Mg2SrZn2 in I4/mmm by r²SCAN → formation energy -0.18 eV per atom
AlCuGa4Te8 in P-42m by HSEsol (remark: without LO-TO splitting) → maximum zone-center phonon frequency (no LO-TO splitting) 327 1/cm
AsGa3InP3 in R3m, same cell size and shape as InGa3P3Sb by HISS → computed direct gap Eg,dir 1.713 eV
In2Al2PN3 in P3m1 by r²SCAN → formation energy -0.45 eV per atom
AlOPSe2Te in P1 by r2SCAN+D3(BJ) (remark: doubtful: it includes the strain energy of another functional's geometry) → ΔE_mix vs. P1 AlPOSe3 and P1 AlPOTe3 5.648 meV per atom
SiP in R-3m, -1% biaxial strain in the (0001) plane by rev-vdW-DF2 → elastic strain energy 2.543 meV per atom, mean biaxial stress (tension positive) -2.011 GPa
rhombohedral nickel(III) fluoride in R-3c by PBEsol → lowest optical phonon frequency at Γ (imaginary shown as negative) -297.5 1/cm
K2Mg2O7Si2 in P-31m, at p = 3 GPa by HSE06 → computed direct gap Eg,dir 7.261 eV
disilver carbonate in P2_1/m by PBEsol → average volume per atom 12.3 Å³/atom [lab value: volume 12.57 Å³/atom (diffraction)]
Ge2Mg3O8Zn in Cm by PBEsol → formation energy -2.11 eV per atom
AgAuRb2Se2 in C2/m by r²SCAN (remark: without LO-TO splitting) → maximum zone-center phonon frequency (no LO-TO splitting) 255 1/cm
In4PAsSb2 in R3m, at 2 GPa by PBEsol (remark: without LO-TO splitting) → maximum zone-center phonon frequency (no LO-TO splitting) 303 1/cm
ordered Hg0.5Zn0.5Te in P-4m2, under biaxial strain of -1.5% in the (001) plane by r²SCAN → a 4.404 Å, length of lattice vector c 6.491 Å, ρ 6.875 g/cm3, average nearest-neighbor distance 2.696 Å, minimum first-shell distance around Hg 2.821 Å, maximum distance from Hg to its first-shell neighbors 2.821 Å
Nb5Mo3 in P4/mmm, at 3 GPa by r2SCAN+SOC → computed Eg 0.00 eV
Ca2In3GaTe8 in Pm by PBEsol (remark: doubtful) → static dielectric constant ε0 18.7
BaLi4P2 in R-3m by mBJ → directional harmonic mean hole mass ⟨1/mh*⟩⁻¹ 0.614 m_0
AuCsMgTe2 in Cmme, biaxially strained by +3% in the (010) plane, cell otherwise fixed by SevenNet-0 (machine-learned potential) → lowest optical phonon frequency at Γ (imaginary shown as negative) -29.66 1/cm
C6Si3Ta2Zr in P3m1 by MACE-MPA-0 (machine-learned potential) → average volume per atom 12.8 Å³/atom
Br4FeNa2 in Cmmm by HISS → highest spin moment of any atom 3.744 Bohr magnetons
ScAu in P4/nmm by HSE06 → average volume per atom 20.5 Å³/atom [lab value: ScAu (Pm-3m): volume 19.14 Å³/atom (diffraction)]
BaFMgSb in P4/nmm by DD-r2SCANH → computed direct gap Eg,dir 2.164 eV
AlCu2Mg2 in Immm by PBEsol → lowest optical phonon frequency at Γ (imaginary shown as negative) 128.0 1/cm, λ 0.280, electron MFP at room temperature 18.10 nm
SSe2Sr3 in Immm by PET-OMat-S (machine-learned potential) → isotropic shear modulus μ (Hill approximation) 28.72 GPa, E_VRH 70.69 GPa, Poisson's ratio (Hill) 0.231, polycrystalline longitudinal sound velocity 4.441 km/s, aggregate shear-wave velocity VS 2.628 km/s, θD^el 278.5 K
Br6CdNa2Sn in R3 by PBEsol → directional harmonic mean hole mass ⟨1/mh*⟩⁻¹ 1.178 m_0, isotropic shear modulus μ (Hill approximation) 7.84 GPa, E_VRH 21.24 GPa, elastic constant C11 33.59 GPa, elastic constant C12 18.75 GPa